Relaxed structures from a DFT study of interstitial Mo in LaAlO3 (R-3c)

They can include metastable forms and reference structures, such as a clean host or a free molecule. Learned potentials proposed many of the starting structures, and made any amorphous part.

A periodic cell (Al40La40MoO120, charge +1, atomic moments summing to 2.7 μB), relaxed in r2SCAN:
201
Lattice="-2.6844 -4.6495 13.1107 8.0532 7.7492 8.7405 -13.4219 1.5498 4.3702" pbc="T T T"
O 1.432 2.413 3.223
La -5.37 0.006 3.297
La 0.026 0.011 3.293
O -1.247 2.182 3.274
O -2.766 -0.027 3.351
Al -8.047 1.553 4.373
Al -2.677 1.55 4.366
O -2.568 3.126 5.404
La -0.014 3.092 5.44
O 2.777 3.132 5.38
La -2.668 -1.539 5.48
O -6.793 0.671 5.492
O -1.419 0.69 5.508
O -9.471 0.921 5.464
O -4.112 0.924 5.453
O 1.26 0.922 5.458
La -5.362 3.103 5.46
Al 2.645 4.619 6.474
Al -10.728 0.008 6.567
Al -5.369 0.007 6.554
Al 0.007 0.003 6.557
O 4.107 3.792 7.5
O -6.627 -0.907 7.648
O -1.255 -0.923 7.643
O -9.307 -0.673 7.612
O -3.934 -0.662 7.609
La -2.696 1.546 7.633
La -8.047 1.552 7.645
O -9.298 3.73 7.65
O -3.938 3.733 7.64
O -1.272 3.949 7.576
O -6.616 3.983 7.61
O -10.841 1.527 7.699
O -5.492 1.533 7.671
O -0.127 1.513 7.678
O 1.399 3.737 7.654
Al -8.056 -1.538 8.738
Al -2.684 -1.53 8.736
Al -10.732 3.103 8.737
Al -5.363 3.101 8.73
Al -0.069 3.062 8.697
Mo 4.032 5.426 8.737
O -4.11 -2.141 9.82
O -13.281 0.023 9.81
La -10.726 0.015 9.835
O -7.935 0.039 9.791
La -5.375 0.027 9.821
O -2.55 0.02 9.8
La -0.007 -0.016 9.829
O -1.454 2.443 9.805
O -6.792 2.469 9.82
La -8.039 4.649 9.807
La -2.675 4.647 9.819
O -5.231 4.652 9.795
O -0.059 4.674 9.8
O 1.254 7.099 9.836
O 6.667 7.117 9.82
O -1.418 -2.413 9.861
O -4.117 2.219 9.864
O 1.213 2.191 9.894
O -9.477 2.258 9.89
O -1.431 6.915 9.874
O 3.959 7.061 9.972
La 2.219 4.356 10.217
Al -5.373 -3.009 10.896
Al -2.691 1.54 10.91
Al -8.044 1.552 10.923
Al -5.293 6.152 10.895
Al -0.064 6.252 10.948
Al 5.42 6.235 10.999
O -3.886 -3.738 11.949
O -10.869 -1.562 12.043
O -5.478 -1.556 12.047
O -0.122 -1.565 12.043
La -13.392 -1.536 11.992
La -8.052 -1.527 12.009
La -2.666 -1.53 12.012
O -9.308 0.635 12.018
O -3.934 0.643 12.018
O 1.439 0.595 12.023
O -11.994 0.877 11.988
O -6.612 0.862 11.971
O -1.254 0.869 11.981
La -10.727 3.102 12.019
La -5.35 3.083 12.012
O -2.776 3.072 12.045
O -6.61 5.303 12.008
O -1.281 5.314 12.044
O 4.095 5.288 12.032
O -3.926 5.487 11.968
O -5.298 7.729 12.044
La -2.683 7.758 12.021
O -0.127 7.752 12.047
O -8.129 3.037 12.068
O 2.547 3.012 12.144
La -0.12 3.051 12.113
O 1.354 5.54 12.08
Al -10.735 0.003 13.109
Al -5.358 0.002 13.104
Al 0.011 -0.015 13.107
Al -8.004 4.563 13.105
Al -2.691 4.657 13.116
Al 2.695 4.66 13.193
O -7.964 -3.033 14.147
La -10.745 -3.079 14.202
La -5.365 -3.096 14.193
O -2.547 -3.058 14.164
O -9.481 -0.858 14.241
O -4.101 -0.872 14.227
O -12.16 -0.639 14.196
O -6.785 -0.63 14.196
O -1.417 -0.622 14.2
La -8.042 1.531 14.204
La -2.703 1.539 14.221
La 2.693 1.536 14.198
O -10.615 1.561 14.167
O -5.226 1.567 14.171
O 0.134 1.578 14.155
O -6.774 3.752 14.227
O -1.42 3.774 14.233
O 3.956 3.786 14.246
O -9.474 3.978 14.219
O -4.105 4.015 14.196
O 1.263 4.032 14.241
O -7.854 6.169 14.241
La -5.337 6.21 14.204
O -2.579 6.227 14.18
La -0.014 6.21 14.216
O 2.826 6.23 14.189
O -4.084 8.457 14.267
Al -13.404 -1.535 15.303
Al -8.05 -1.547 15.29
Al -2.679 -1.549 15.286
Al -10.721 3.015 15.318
Al -5.362 3.099 15.293
Al 0.004 3.103 15.31
O -6.616 -2.252 16.325
O 1.424 2.417 16.338
O -9.303 -2.463 16.394
O -14.641 -2.438 16.408
O -11.978 -2.214 16.351
La -10.719 -0.022 16.392
O -8.16 -0.033 16.421
La -5.366 -0.012 16.378
O -2.812 -0.019 16.405
La -0.004 -0.007 16.364
O -6.614 2.172 16.382
O -1.253 2.176 16.381
O -9.298 2.397 16.358
O -3.933 2.44 16.358
La -8.055 4.646 16.386
O -5.504 4.635 16.407
O -0.135 4.627 16.433
O 5.246 4.626 16.428
La -2.679 4.656 16.398
La 2.687 4.668 16.386
O -3.937 6.835 16.396
O -6.609 7.088 16.373
Al 2.686 1.544 17.391
Al -16.025 -3.057 17.516
Al -8.038 1.543 17.476
Al -2.68 1.552 17.474
Al -5.361 6.201 17.48
O 2.831 3.192 18.44
O -10.602 -1.528 18.542
O -7.905 3.126 18.523
O -2.538 3.118 18.547
La -13.399 -1.541 18.579
O -12.161 0.667 18.606
O -6.788 0.675 18.601
O -1.433 0.666 18.582
O -9.468 0.913 18.565
O -4.105 0.919 18.558
O 1.285 0.916 18.551
La -5.362 3.099 18.557
La 0.012 3.109 18.568
O -4.108 5.313 18.596
O 1.258 5.359 18.597
O -6.788 5.577 18.573
O -1.426 5.581 18.573
Al -5.367 -0.003 19.647
Al -8.046 4.65 19.643
Al -10.725 -0.003 19.66
Al -2.679 4.655 19.661
La 3.161 1.847 20.369
La -8.029 1.545 20.738
O -0.187 1.584 20.714
O -9.305 3.723 20.713
O 1.432 3.776 20.735
O -6.622 3.98 20.723
O -1.268 4.002 20.728
O -10.866 1.523 20.766
O -5.464 1.528 20.772
La -2.703 1.544 20.752
O -3.936 3.739 20.758
Al -5.35 3.096 21.838
Al -0.036 3.19 21.849
La -7.921 4.703 22.839
O -9.395 2.216 22.875
O -6.76 2.44 22.91
O -5.265 4.683 22.908

A periodic cell (Al40La40MoO120, charge +3, atomic moments summing to 0.9 μB), relaxed in r2SCAN:
201
Lattice="-2.6844 -4.6495 13.1107 8.0532 7.7492 8.7405 -13.4219 1.5498 4.3702" pbc="T T T"
O -1.295 2.152 3.199
La -5.391 0.006 3.287
La 0.075 0.037 3.326
O 1.402 2.373 3.28
O -2.878 -0.065 3.394
Al -8.048 1.548 4.389
Al -2.688 1.552 4.368
O -2.561 3.175 5.335
O -6.715 0.719 5.442
O 2.817 3.166 5.428
La -2.636 -1.53 5.526
O -1.37 0.739 5.47
O -12.041 0.777 5.465
O 1.314 0.936 5.544
La -5.358 3.103 5.463
La -0.012 3.095 5.461
O -9.387 0.907 5.568
O -4.053 0.95 5.55
Al -5.367 -0.001 6.538
Al 2.693 4.646 6.542
Al -10.719 0.022 6.584
Al 0.007 -0.003 6.563
La 5.62 6.396 7.405
O -6.693 -0.943 7.525
O -1.306 3.862 7.542
O 4.244 4.017 7.521
O -1.314 -0.928 7.582
O -4.011 -0.744 7.635
La -2.722 1.529 7.635
O -9.324 3.731 7.635
O -3.972 3.687 7.576
O -6.648 3.936 7.601
O -9.387 -0.743 7.682
O -10.846 1.511 7.747
O -5.52 1.485 7.734
O -0.146 1.461 7.718
La -8.045 1.553 7.663
O 1.399 3.697 7.691
O 2.744 6.033 7.893
Al -8.051 -1.543 8.747
Al -2.691 -1.548 8.742
Al -0.134 3.017 8.673
Al -5.368 3.104 8.727
Al -10.714 3.108 8.769
Mo 3.965 5.1 9.214
O -7.898 0.068 9.742
O -5.218 4.728 9.696
O -0.203 4.726 9.724
O 4.199 7.053 9.704
O -1.362 -2.354 9.832
La -0.047 -0.053 9.832
La -5.372 0.004 9.826
O -2.579 0.039 9.754
O -13.271 0.061 9.781
La -2.712 4.647 9.833
La -8.011 4.654 9.781
O -4.038 -2.182 9.903
La -10.718 -0.004 9.851
O 1.182 2.13 9.922
O -9.441 2.281 9.88
O -4.101 2.279 9.871
O -1.453 2.437 9.853
O -6.764 2.512 9.898
O -1.382 7.028 9.871
O 1.345 7.035 9.96
O 6.806 7.225 10.009
La 1.909 4.284 10.326
Al -5.368 -3.047 10.909
Al -2.712 1.52 10.906
Al -8.056 1.55 10.929
Al -5.324 6.176 10.903
Al -0.123 6.288 10.986
Al 5.535 6.33 10.983
O 4.008 5.245 11.455
O -9.35 0.588 11.949
O -6.584 5.168 11.89
O -3.997 -3.819 12.033
La -13.394 -1.55 12.006
La -8.042 -1.552 12.016
La -2.678 -1.548 12.023
O 1.404 0.501 12.012
O -3.985 0.628 11.968
O -12.03 0.819 12.028
O -6.667 0.823 11.999
O -1.297 0.802 11.995
La -10.756 3.086 12.014
La -5.314 3.051 12.001
O -1.355 5.314 12
O -3.971 5.46 11.991
La -2.708 7.782 12.021
O -10.863 -1.637 12.133
O -5.487 -1.591 12.091
O -0.166 -1.628 12.127
O -8.236 3.016 12.132
O -2.782 3.029 12.106
O -5.437 7.694 12.112
O -0.155 7.732 12.11
La -0.242 2.998 12.174
O 2.429 2.971 12.201
O 1.247 5.483 12.183
Al -7.89 4.561 13.022
Al -10.718 0.003 13.122
Al -5.36 0.001 13.108
Al -0.004 -0.044 13.14
Al -2.705 4.663 13.126
Al 2.599 4.623 13.236
O -7.583 6.348 14.016
O -7.941 -3.068 14.128
O -2.491 -2.991 14.104
O -5.244 1.594 14.132
O 0.131 1.609 14.13
O -10.527 1.681 14.103
O 4.05 3.888 14.096
O 2.91 6.255 14.051
La -10.745 -3.091 14.214
La -5.337 -3.041 14.207
O -9.42 -0.809 14.226
O -4.057 -0.804 14.239
La -8.011 1.483 14.214
La 2.677 1.526 14.242
O -6.782 3.782 14.238
O -1.392 3.818 14.241
O -4.079 4.019 14.248
O -9.433 4.508 14.156
La -5.228 6.232 14.201
La -0.051 6.225 14.242
O -2.58 6.253 14.165
O -6.738 -0.652 14.254
O -12.085 -0.592 14.306
O -1.387 -0.579 14.3
La -2.73 1.52 14.266
O 1.308 4.05 14.38
Al -8.05 -1.56 15.298
Al -13.417 -1.538 15.307
Al -2.664 -1.543 15.308
Al -5.371 3.098 15.298
Al -0.006 3.099 15.346
Al -10.823 2.974 15.391
O -14.74 -2.471 16.291
O -9.367 -2.463 16.324
O -9.303 2.463 16.288
O -4.019 6.872 16.325
O -12.055 -2.281 16.396
O -6.68 -2.294 16.362
La -10.721 -0.073 16.415
La -5.372 0.001 16.404
La 0.008 -0.007 16.4
O -1.291 2.137 16.355
O -6.642 2.168 16.352
O -3.969 2.375 16.358
O 1.38 2.372 16.374
O 5.231 4.601 16.444
La -8.033 4.671 16.365
La -2.703 4.657 16.413
La 2.691 4.664 16.427
O -2.805 -0.064 16.517
O -8.173 -0.036 16.452
O -5.496 4.616 16.452
O -0.179 4.584 16.509
O -6.723 7.027 16.457
Al 2.682 1.564 17.438
Al -16.05 -3.053 17.513
Al -8.048 1.57 17.469
Al -2.687 1.559 17.509
Al -5.361 6.215 17.495
O -10.605 -1.501 18.509
La -0.009 3.131 18.549
O -7.926 3.171 18.476
O -2.558 3.177 18.477
O 2.85 3.176 18.475
O 1.355 5.422 18.536
La -13.396 -1.549 18.602
O -12.15 0.709 18.645
O -6.777 0.739 18.619
O -9.468 0.953 18.577
O -4.087 0.958 18.636
O 1.274 0.973 18.595
La -5.378 3.118 18.564
O -4.027 5.405 18.574
O -1.4 0.776 18.715
O -6.703 5.566 18.665
O -1.333 5.571 18.706
Al -8.045 4.658 19.636
Al -10.731 0 19.665
Al -5.379 -0.008 19.653
Al -2.682 4.636 19.675
O -9.379 3.757 20.643
O 1.319 3.783 20.608
La -8.036 1.562 20.735
O -4.017 3.721 20.67
O -6.694 3.904 20.75
O -10.842 1.508 20.823
La -2.75 1.553 20.761
O -1.343 3.788 20.759
O -5.465 1.471 20.866
Al 0.008 3.132 21.849
Al -5.371 3.112 21.851
O -5.241 4.745 22.843
O -9.405 2.297 22.928
La -7.976 4.693 22.887
O -6.733 2.492 23.008

A periodic cell (Al40La40MoO120, charge +5, atomic moments summing to 0.9 μB), relaxed in r2SCAN:
201
Lattice="-2.6844 -4.6495 13.1107 8.0532 7.7492 8.7405 -13.4219 1.5498 4.3702" pbc="T T T"
O -2.794 0.057 3.188
La 0.009 0.017 3.281
O -1.309 2.296 3.312
O 1.38 2.478 3.333
Al -8.07 1.552 4.35
Al -2.69 1.56 4.356
O -6.769 0.632 5.376
O -1.393 0.629 5.41
O -9.449 0.796 5.404
O -4.077 0.809 5.412
O 1.304 0.805 5.399
La -5.39 3.073 5.41
O -7.963 3.038 5.529
O 2.784 3.04 5.539
O -2.585 3.051 5.53
La 0.017 3.121 5.462
Al -10.744 0.008 6.538
Al -5.415 0.03 6.507
Al 0.042 0.029 6.51
Al 2.685 4.648 6.544
O -10.848 1.619 7.539
O -5.482 1.614 7.531
La -8.074 1.562 7.616
O -0.103 1.605 7.552
La -2.677 1.682 7.573
O -9.375 3.85 7.649
La 5.344 6.162 7.634
O -6.671 -0.786 7.671
O -1.248 -0.792 7.66
O -9.364 -0.633 7.686
O -4.018 -0.585 7.686
O -3.995 3.861 7.661
O 1.366 3.869 7.665
O -6.69 4.002 7.691
O -1.321 3.994 7.688
O 4.052 4.016 7.694
Mo -2.68 -1.517 8.681
Al -10.74 3.107 8.728
Al -5.375 3.077 8.729
Al 0.003 3.104 8.73
O -4.047 2.13 9.734
O -1.369 6.815 9.746
O -4.046 6.894 9.736
La -10.724 0.017 9.802
La 0.131 0.073 9.846
O -9.434 2.19 9.761
O 1.318 2.201 9.761
O -6.748 2.303 9.78
O -1.375 2.309 9.786
La -8.072 4.623 9.808
La -2.678 4.67 9.809
La 2.679 4.655 9.816
O 3.984 6.841 9.765
O 1.303 6.987 9.78
O 6.651 7.014 9.779
O -1.443 -2.624 9.859
O -13.322 -0.052 9.91
O -7.971 -0.069 9.918
O -2.567 -0.112 9.948
La -5.504 0.07 9.854
O -5.265 4.532 9.93
O 0.089 4.577 9.919
O -3.952 -2.436 9.972
Al -8.081 1.561 10.92
Al 2.696 1.572 10.915
Al -2.688 1.669 10.925
Al -5.375 6.116 10.936
Al 0.001 6.201 10.907
Al 5.36 6.205 10.884
Al -2.681 -3.178 11.009
O -10.827 -1.485 11.906
O -5.451 -1.467 11.931
O -0.157 -1.464 11.91
O -8.156 3.167 11.912
O -2.791 3.218 11.903
O 2.578 3.17 11.926
O -5.485 7.808 11.876
O -0.114 7.828 11.895
La -8.092 -1.538 12.027
O 1.361 0.774 12.014
O -12.033 0.926 12.045
O -6.683 0.924 12.044
La -10.723 3.121 11.996
La -5.396 3.115 12.033
La 0.012 3.146 12.022
O -6.693 5.403 12.025
O -1.315 5.445 12.044
O 4.066 5.411 12.033
La -2.668 7.721 12.005
La 2.66 7.755 11.987
O -3.947 -3.706 12.076
O -9.356 0.762 12.051
O -4.006 0.835 12.058
O -1.348 0.946 12.098
O -4.001 5.581 12.072
O 1.371 5.573 12.07
La -2.68 -1.037 12.387
Al -10.739 0.01 13.09
Al -5.445 0.039 13.125
Al 0.049 0.041 13.117
Al -8.065 4.655 13.092
Al -2.693 4.679 13.095
Al 2.685 4.66 13.092
Al -5.383 9.245 13.181
La 5.36 6.227 14.035
O -9.466 -0.919 14.141
O -12.171 -0.747 14.119
O -6.781 -0.745 14.15
O 3.99 3.747 14.137
O -6.755 3.759 14.138
O -1.378 3.761 14.136
O -4.063 8.395 14.118
La -5.406 -3.082 14.24
O -4.092 -0.844 14.211
O -1.371 -0.676 14.236
La 2.685 1.539 14.168
La -8.077 1.568 14.191
O -9.43 3.895 14.161
O -4.068 3.902 14.164
O 1.315 3.918 14.182
La -5.375 6.183 14.203
La -0.03 6.216 14.179
O -7.963 -3.156 14.274
O -2.576 -3.118 14.28
O -10.67 1.491 14.282
O -5.298 1.516 14.274
O 0.129 1.517 14.268
La -2.714 1.703 14.321
O -2.597 6.149 14.28
O 2.809 6.147 14.294
O -7.953 6.15 14.263
Al -13.34 -1.56 15.287
Al -8.069 -1.541 15.278
Al -5.394 3.114 15.288
Al -0.01 3.104 15.278
Al -2.693 -1.545 15.377
O -8.168 0.063 16.282
O -2.796 0.068 16.331
La 2.546 4.613 16.307
La -8.06 4.65 16.334
O -5.485 4.718 16.3
O -0.082 4.714 16.291
O 5.235 4.696 16.324
O -14.826 -2.304 16.368
O -9.373 -2.333 16.406
O -12.078 -2.175 16.448
O -6.672 -2.179 16.411
La -10.71 0.003 16.385
La -5.382 0.017 16.387
La -0.014 0.008 16.386
O -6.675 2.303 16.399
O -1.318 2.316 16.397
O -9.372 2.459 16.419
O -3.988 2.479 16.423
O 1.36 2.468 16.437
La -2.686 4.697 16.393
O -3.995 6.964 16.406
O -6.676 7.132 16.415
Al 2.618 1.509 17.439
Al -8.055 1.551 17.438
Al -2.688 1.554 17.488
Al -5.374 6.213 17.459
Al -0.008 6.205 17.464
O -12.12 0.631 18.482
O -6.761 0.628 18.503
O -1.368 0.655 18.512
O -9.434 0.79 18.526
O -4.066 0.805 18.528
O 1.312 0.777 18.532
La -5.355 3.082 18.53
O -4.07 5.293 18.519
O 1.356 5.299 18.484
O -1.366 5.431 18.521
O -6.765 5.487 18.539
La -13.413 -1.539 18.598
O -7.944 3.029 18.599
O -2.583 3.041 18.648
O 2.814 3.011 18.64
La -0.033 3.084 18.565
Al -8.054 4.606 19.538
Al -10.76 -0.006 19.643
Al -5.355 0.018 19.634
Al -2.66 4.639 19.642
Al 2.597 4.636 19.678
La -8.045 1.392 20.619
O -10.875 1.602 20.637
O -5.452 1.611 20.632
La -2.663 1.537 20.742
O -0.091 1.617 20.652
O -9.375 3.807 20.696
O -6.667 3.989 20.736
La -5.244 6.142 20.67
O -3.978 3.875 20.775
O 1.399 3.851 20.798
O -1.293 4.016 20.795
Al -5.304 3.066 21.809
Al 0.003 3.095 21.837
La -8.082 4.097 22.593
O -9.407 2.136 22.807
La -2.656 4.623 22.927
O -5.28 4.548 23.027

A periodic cell (Al16La16MoO48, atomic moments summing to 2 μB), relaxed in r2SCAN with forces of up to 0.15 eV/Å left:
81
Lattice="-5.3688 3.0997 8.7405 -5.3688 -3.0997 -8.7405 0 -6.1993 8.7405" pbc="T T T"
La -5.37 -3.095 -5.48
O -6.614 -2.369 -3.396
O -3.947 -2.362 -3.26
O -5.206 -4.712 -3.187
Al -5.304 -3.059 -2.185
O -5.411 -1.468 -1.206
La -5.291 -6.216 -1.054
O -6.695 -3.8 -1.071
La -8.025 -1.542 -1.121
La -2.659 -1.539 -1.107
O -4.051 -3.777 -0.976
Al -8.032 -4.635 0.028
O -9.33 -0.845 0.935
O -6.619 -5.479 0.97
O -6.688 -0.816 1.026
O -3.954 -0.812 0.956
O -3.938 -5.46 1.116
La -5.352 -3.072 1.081
O -2.55 -3.14 1.125
O -1.249 -0.834 1.091
O -5.263 -7.793 1.153
O -7.969 -3.151 1.161
Al -8.074 -1.561 2.143
Al -2.621 -1.562 2.111
Al -5.356 -6.181 2.184
La -5.708 0.212 3.008
O -4.043 -2.475 3.09
O -8.175 0.094 3.142
O -2.559 0.14 3.075
O -6.748 -6.883 3.225
O -5.455 -4.603 3.189
O -9.433 -2.258 3.215
La -8.025 -4.639 3.261
La -2.664 -4.609 3.263
O -4.087 -6.879 3.395
O -1.341 -2.268 3.36
O -6.763 -2.249 3.353
Al -10.668 -3.114 4.329
Al -5.383 -3.144 4.346
Al -7.997 -7.676 4.351
Al -2.712 -7.705 4.368
Mo -4.003 -0.762 4.351
O -9.296 -3.942 5.304
O -3.944 -3.929 5.346
O -6.671 0.748 5.337
La -5.357 -6.176 5.441
La -8.011 -1.531 5.434
O -7.924 -6.218 5.508
O -2.586 -6.238 5.522
O -6.633 -3.936 5.472
O -1.214 -3.947 5.515
O -5.451 -1.662 5.623
O -3.965 0.953 5.609
La -2.301 -1.736 5.688
Al -8.025 -4.638 6.512
Al -2.664 -4.684 6.554
Al -5.391 0.042 6.584
O -8.117 -3.026 7.543
O -9.442 -5.359 7.58
O -4.068 -5.382 7.569
La -5.337 -3.093 7.629
O -2.724 -3.095 7.647
O -6.763 -0.686 7.603
O -5.461 1.619 7.571
O -6.76 -5.338 7.726
O -4.058 -0.706 7.742
O -1.381 -5.363 7.76
Al -5.347 -6.184 8.668
Al -8.02 -1.515 8.717
Al -5.359 3.093 8.721
La -8.09 -4.602 9.746
O -6.626 -2.358 9.674
O -5.287 -4.623 9.791
La -2.672 -4.63 9.808
La -5.358 0.016 9.808
O -3.94 -2.337 9.869
Al -5.346 -3.035 10.884
O -6.798 -3.774 11.919
O -5.424 -1.481 11.915
O -4.066 -3.791 12.091
La -5.345 -3.112 14.17

A periodic cell (Al16La16MoO48, charge +3, atomic moments summing to 0.9 μB), relaxed in r2SCAN with forces of up to 0.11 eV/Å left:
81
Lattice="-5.3688 3.0997 8.7405 -5.3688 -3.0997 -8.7405 0 -6.1993 8.7405" pbc="T T T"
La -5.341 -3.162 -5.448
Al -8.055 -1.547 -4.354
O -6.679 -2.353 -3.399
O -5.22 -4.593 -3.347
O -4.014 -2.213 -3.159
Al -5.397 -3.127 -2.2
O -6.717 -4.066 -1.228
La -2.657 -1.805 -1.21
La -5.371 -6.209 -1.078
O -4.039 -3.855 -1.055
La -8.08 -1.519 -1.143
O -5.611 -1.647 -1.049
Al -5.417 -0.124 -0.063
Al -2.704 -4.694 0.032
Al -8.033 -4.456 -0.036
Al -10.611 -0.048 -0.034
O -7.888 -2.881 0.911
O -5.382 -7.708 0.965
O -4.098 -1.001 1.035
La -5.369 -3.109 1.124
O -2.591 -3.143 1.097
O -9.33 -0.7 1.102
O -4.077 -5.351 1.184
O -1.188 -0.91 1.206
O -6.651 -0.502 1.243
O -6.736 -5.223 1.257
Al -5.372 -6.2 2.206
Al -8.028 -1.489 2.17
Al -2.708 -1.685 2.266
O -6.887 -6.986 3.078
O -9.446 -2.411 3.182
O -2.844 -0.032 3.245
O -4.124 -7.074 3.271
La -2.762 -4.651 3.271
O -4.039 -2.466 3.263
O -6.697 -2.313 3.27
La -5.372 -0.008 3.295
O -1.402 -2.314 3.385
O -8.166 -0.092 3.416
O -5.395 -4.735 3.48
La -8.037 -4.352 3.536
Al -8.071 1.531 4.348
Al -5.347 -3.082 4.441
Al -0.071 -3.091 4.429
O -2.613 -6.113 5.261
O -5.297 -1.459 5.373
La -2.704 -1.513 5.424
O -7.849 -6.158 5.488
La -5.367 -6.225 5.465
O -9.433 -3.897 5.494
La -8.059 -1.529 5.498
O -6.711 0.803 5.49
O -4.011 0.886 5.5
O -4.022 -3.787 5.633
O -6.722 -3.71 5.589
O -1.402 -3.662 5.697
Al -2.687 -4.734 6.459
Al -5.338 -0.012 6.546
Al -8.023 -4.632 6.624
O -4.025 -5.697 7.486
O -1.271 -5.551 7.489
O -9.342 -5.534 7.588
O -6.715 -0.876 7.596
O -4.004 -0.822 7.598
O -8.199 -3.138 7.733
La -5.353 -3.079 7.705
O -5.361 1.461 7.719
O -6.637 -5.298 7.769
O -2.818 -3.216 8.259
La -2.618 -5.492 9.354
La -8.127 -4.649 9.838
O -6.742 -2.408 9.825
O -4.808 -4.363 9.901
La -5.412 0.064 9.851
O -4.111 -1.853 10.077
Mo -2.932 -3.331 10.476
Al -5.53 -3.01 11.039
O -6.732 -4.074 11.897
O -4.022 -3.64 12.169
O -5.668 -1.593 12.205
La -5.366 -3.106 14.228

A periodic cell (Al16La16MoO48, charge +6), relaxed in HSE06:
81
Lattice="-5.3688 3.0997 8.7405 -5.3688 -3.0997 -8.7405 0 -6.1993 8.7405" pbc="T T T"
La -5.368 -3.051 -5.509
O -6.74 -2.396 -3.361
O -4.033 -2.364 -3.382
O -5.436 -4.683 -3.167
Al -5.352 -3.037 -2.275
La -2.698 -1.625 -1.25
O -5.447 -1.466 -1.26
La -5.267 -6.238 -1.169
La -8.074 -1.34 -1.168
O -4.051 -3.757 -1.082
O -6.71 -3.817 -1.002
Al -2.705 -4.624 -0.02
O -4.028 -0.888 0.927
O -4.09 -5.448 0.998
O -9.413 -0.896 0.989
O -6.727 -0.881 1.008
O -1.373 -0.871 0.953
O -6.846 -5.612 1.101
La -5.252 -3.021 1.12
O -5.377 -7.829 1.159
O -8.053 -3.227 1.202
O -2.695 -3.175 1.185
Al -5.315 -6.177 2.162
Al -2.705 -1.565 2.156
Al -8.074 -1.398 2.166
O -5.463 -4.519 3.145
O -2.726 0.082 3.118
O -8.091 0.175 3.091
La -5.409 0.05 3.229
O -6.8 -6.861 3.254
O -4.072 -6.843 3.314
La -2.7 -4.649 3.26
O -9.4 -2.165 3.339
O -4.063 -2.217 3.259
O -1.352 -2.205 3.273
O -6.754 -2.145 3.366
La -8.064 -4.093 3.608
Al -2.705 -7.701 4.302
Al -5.334 -3.032 4.368
Al -0.073 -3.035 4.366
Al -2.704 1.524 4.414
La -2.703 -1.519 5.248
O -6.74 0.718 5.342
La -5.368 -6.159 5.423
O -4.026 -3.918 5.354
O -1.383 -3.898 5.373
O -4.033 0.727 5.404
O -2.687 -6.261 5.492
O -8.052 -6.201 5.517
O -9.439 -3.858 5.464
O -6.709 -3.839 5.475
La -8.08 -1.395 5.515
O -5.301 -1.583 5.579
Al -2.705 -4.669 6.41
Al -5.426 0.062 6.468
Al -8.073 -4.619 6.576
O -2.723 -2.972 7.541
O -5.369 1.635 7.482
O -4.068 -5.359 7.579
O -1.341 -5.34 7.593
La -5.519 -3.135 7.576
O -8.086 -3.005 7.556
O -6.732 -0.671 7.646
O -9.396 -5.346 7.671
O -6.754 -5.33 7.687
O -4.073 -0.697 7.764
Mo -2.705 -1.459 8.632
Al -10.702 -6.215 8.687
Al -5.447 -6.217 8.685
La -2.714 -5.162 9.453
O -6.688 -2.363 9.726
La -8.075 -4.594 9.812
O -5.361 -4.729 9.897
O -3.936 -2.482 9.864
La -5.523 0.081 9.864
Al -5.464 -3.076 10.904
Al -2.706 -3.146 10.984
O -5.358 -1.422 11.888
O -6.71 -3.763 12.037
O -3.979 -3.741 12.012
La -5.413 -3.057 14.166

A periodic cell (Al16La16MoO48, charge +5, net moment 1 μB), relaxed in HSE06:
81
Lattice="-5.3688 3.0997 8.7405 -5.3688 -3.0997 -8.7405 0 -6.1993 8.7405" pbc="T T T"
La -5.374 -3.061 -5.499
O -6.725 -2.383 -3.407
O -4.033 -2.38 -3.381
O -5.426 -4.691 -3.169
Al -5.383 -3.043 -2.257
La -2.7 -1.628 -1.252
O -5.428 -1.431 -1.287
La -5.285 -6.209 -1.17
La -8.074 -1.413 -1.164
O -6.712 -3.729 -1.067
O -4.044 -3.748 -1.073
Al -2.705 -4.628 -0.017
O -4.028 -0.904 0.914
O -1.372 -0.888 0.941
O -4.084 -5.469 0.991
O -9.411 -0.92 0.974
O -6.727 -0.908 0.994
O -6.82 -5.659 1.106
La -5.276 -3.036 1.085
O -5.368 -7.858 1.193
O -8.055 -3.244 1.241
O -2.694 -3.193 1.202
Al -5.315 -6.183 2.165
Al -2.705 -1.572 2.161
Al -8.074 -1.416 2.161
O -5.457 -4.506 3.127
O -2.725 0.099 3.09
O -8.09 0.177 3.076
La -5.403 0.039 3.243
O -6.803 -6.836 3.275
O -4.071 -6.832 3.329
La -2.7 -4.64 3.263
O -9.399 -2.16 3.347
O -4.063 -2.203 3.268
O -1.356 -2.191 3.286
O -6.757 -2.141 3.377
La -8.064 -4.097 3.617
Al -2.705 -7.703 4.306
Al -5.33 -3.031 4.359
Al -0.077 -3.035 4.357
Al -2.704 1.536 4.406
O -4.026 -3.926 5.344
La -2.703 -1.497 5.301
O -6.74 0.704 5.343
La -5.372 -6.161 5.432
O -1.383 -3.905 5.363
O -4.047 0.737 5.358
O -2.687 -6.268 5.514
O -8.053 -6.212 5.545
O -9.444 -3.871 5.462
O -6.703 -3.853 5.474
La -8.079 -1.395 5.52
O -5.31 -1.592 5.578
Al -2.705 -4.656 6.417
Al -5.395 0.057 6.487
Al -8.074 -4.626 6.591
O -8.086 -2.99 7.539
O -2.723 -2.973 7.517
O -5.389 1.671 7.454
O -4.072 -5.336 7.589
O -1.339 -5.317 7.603
La -5.5 -3.107 7.573
O -9.399 -5.325 7.69
O -6.752 -5.31 7.707
O -6.739 -0.662 7.655
O -4.072 -0.604 7.703
Al -10.698 -6.211 8.689
Al -5.452 -6.214 8.687
Mo -2.705 -1.49 8.668
La -2.715 -5.168 9.455
O -6.692 -2.383 9.717
La -8.076 -4.601 9.803
La -5.499 0.066 9.828
O -5.37 -4.759 9.931
O -3.96 -2.533 9.868
Al -5.465 -3.082 10.907
Al -2.705 -3.148 10.981
O -5.364 -1.409 11.869
O -3.975 -3.717 12.032
O -6.711 -3.752 12.052
La -5.408 -3.059 14.175
